Within DFT (PBE), ZnSe is found to have a volume of 23.5 Å³ per atom. Experiment gives ZnSe (F-43m) a volume of 22.55 Å³/atom (diffraction).
rhombohedral NaN3 was studied in PET-OMAD-S (machine-learned potential), where its volume equals 14.7 Å³ per atom.
diamond-cubic Ge (Fd-3m) (+1.5% biaxial strain in the (001) plane) was studied in MACE-MPA-0 (machine-learned potential), where its volume equals 23.8 Å³ per atom. Experimentally, unstrained Ge (Fd-3m) has a volume of 22.64 Å³/atom (298 K, diffraction).
Sr2NH (R-3m) (under uniaxial strain of -1.2% in the [11-20] direction) was studied in vdW-DF-cx, where its volume equals 19.3 Å³ per atom.